HgZn2S3 in Cmc21 was studied in BSE on r2SCAN, where its linear dichroism in S K-edge XAS equals 0.16 Mb and its Bethe-Salpeter exciton binding energy E_b of the first S 1s absorption peak equals -0.2 eV.
Within r2SCAN+DMFT at 600 K with a fixed double counting, DyTcFe in Imma, #74 (remark: 4f levels left out) is found to have a visible light transmittance of a 10 nm metal film (DMFT) of 19 %, a paramagnetic gap from the DMFT optics calculation of 0.0 eV, a ratio of DMFT to DFT optical spectral weight up to 0.5 eV of 97 %, an optical absorption coefficient α at λ = 5000 nm (DMFT) of 33.8 per μm, a reflectance at a wavelength of 5000 nm from dynamical mean-field theory of 87 % and a DMFT solar absorptance of a flat surface of 33.5 %.
NaTaSiO5 in C2/c, #15 was studied in r2SCAN, where its r2SCAN electronic dielectric constant equals 3.52.
In the lab, BiTaO4 (phase not stated) shows a band gap of 2.7 eV. Within r2SCANh, BiTaO4 in Pnna, #52 is found to have a computed bandgap of 4.37 eV.
Experiment gives Sr2GaNbO6 (I4/m) a band gap of 3.8 eV (powder, diffuse reflectance). Sr2GaNbO6 in I4/m, #87 was studied in r2SCAN, where its computed bandgap equals 3.90 eV.
Within r2SCAN+rVV10, Ca3Ta6O11 in P-3m1 is found to have a volume of 13.1 Å3/atom.
Within r2SCAN, K2VTe3O12 in R-3m is found to have a lowest optical phonon frequency of 41 cm⁻¹.
AuGeTe in Pmn21, #31 was studied in r2SCAN+rVV10, where its bulk elastic modulus equals 38 GPa.
Rb2AlH2F3 in Cmmm, #65 was studied in r2SCAN, averaged at 300 K, over all directions, where its avg. m_h* equals 3.24 m_e.
a SbSeI(101) slab in Pnma, #62 was studied in r2SCAN+rVV10, where its surface energy σ equals 0.20 J m-2.
Within HSE06, ErAsSe in Pnma, #62 (remark: 4f levels left out) is found to have a computed bandgap of 0.00 eV.
Within r2SCAN+rVV10, Hg3HfS2Cl6 in P21/c, #14 is found to have a volume of 25.8 Å3/atom.
spinel Mg2GeO4 was studied in derived from AMSET without the carriers' screening of phonons (r2SCAN's bands fitted to HSE06's, with spin-orbit coupling), and from the phonons' Boltzmann equation (r2SCAN+rVV10), where its p-type zT_max at 300 K using the computed κ_lat equals 0.0082.
Within r2SCAN, Ag2ZrTeO6 in R-3, #148 is found to have a formation enthalpy of -1.61 eV per atom.
a HfMnSi(112) slab in Pnma, #62 was studied in r2SCAN, where its work function Φ equals 4.22 eV.
Within r2SCAN+rVV10, Zn3WN4 in Pmn21, #31 is found to have a volume of 12.1 Å3/atom.
Within r2SCAN+rVV10, Ge2Te3 in C2, #5 (temperature: 300) is found to have a r2SCAN Boltzmann-transport lattice thermal conductivity κ_l along the best-conducting direction at 300 K of 0.66 W/(m·K), an average LTC at 300 K excluding isotope scattering, from r2SCAN Boltzmann transport calculations of 0.57 W/(m·K), a 4-phonon to total scattering rate ratio for heat-carrying modes (phonon BTE, r2SCAN, 300 K) of 20.9 %, a Λ_50 at 300 K (phonon BTE, r2SCAN) of 27.5 nm, a κ_L along a at 300 K (BTE, r2SCAN) of 0.61 W/(m·K) and a κ_L along b at 300 K (r2SCAN, phonon BTE) of 0.66 W/(m·K).
a Rh8Zn5B4(010) slab in Cmmm, #65 was studied in r2SCAN, where its work function Φ equals 4.04 eV.
La3Pt8Ga3 in C2/m, #12 was studied in r2SCAN, where its volume equals 19.6 Å3/atom.
Within PBEsol, Reuss's bound at 300 K, ZrFe4Al in F-43m is found to have a PBEsol Reuss bulk modulus K_R at 300 K of 179.4 GPa.
CrTi3Te6 in C2/m, #12 was studied in r2SCAN, where its crystallographic density D_x equals 6.05 g/cm3, its formation energy with respect to competing phases equals 28 meV atom⁻¹, its atomization energy per atom equals 3.86 eV per atom and its D(E_F) equals 0.47 per eV per atom.
BaGe3O4 in P-62c, #190 was studied in HSE06, where its net magnetic moment μ equals 0.00 μB/atom.
Within r2SCAN, Ca2ZrTiSi2O10 in P-1, #2 is found to have a crystallographic density D_x of 3.73 g/cm3, a formation energy with respect to competing phases of 10 meV atom⁻¹ and an atomization energy per atom of 6.64 eV per atom.
Within optB86b-vdW, Bi2GeTe4 in R-3m is found to have a net magnetic moment μ of 0.00 μB/atom.
Within r2SCAN+rVV10, Cs2Tb6N2Te7 in C2/m, #12 is found to have a volume of 32.6 Å3/atom.
Lu2MgS4 in Fd-3m, #227 was studied in r2SCAN, where its absorption length at 30.4 nm (TDDFT) equals 25.4 nm, its absorption length at 58.4 nm (TDDFT) equals 23.5 nm, its reflectivity at 30.4 nm (TDDFT) equals 0.42 % and its reflectivity at 58.4 nm (TDDFT) equals 6.6 %.
Zn2Te3O8 in C2/c was studied in r2SCAN with the gap of HSE06, with independent particles, where its extinction coefficient k of the film at 532 nm equals 0.00 and its optical constant n of the film at a wavelength of 532 nm equals 2.04.
In experiments on ZrW2O8 (P213), the volume is 17.44 Å³/atom (diffraction). Within r2SCAN+rVV10, ZrW2O8 in C2/m, #12 is found to have a volume of 14.3 Å3/atom.
LiPtGe in Pnma, #62 was studied in PBEsol, where its bulk elastic modulus equals 92 GPa.
Within r2SCAN, MgAg4In in C2/m, #12 is found to have a crystallographic density D_x of 8.68 g/cm3, a formation energy with respect to competing phases of 8 meV atom⁻¹ and a D(E_F) of 0.25 per eV per atom.
In the lab, La2O3 (P-3m1) shows a band gap of 5.4 eV (single crystal, optical absorption edge). Within an optimally tuned hybrid with spin-orbit coupling, A-La2O3 is found to have a computed bandgap of 5.78 eV.
Within r2SCAN, Zr4InC3 in P63/mmc is found to have a crystallographic density D_x of 6.79 g/cm3, a formation energy with respect to competing phases of 0 meV atom⁻¹, an atomization energy per atom of 6.94 eV per atom and a D(E_F) of 0.21 per eV per atom.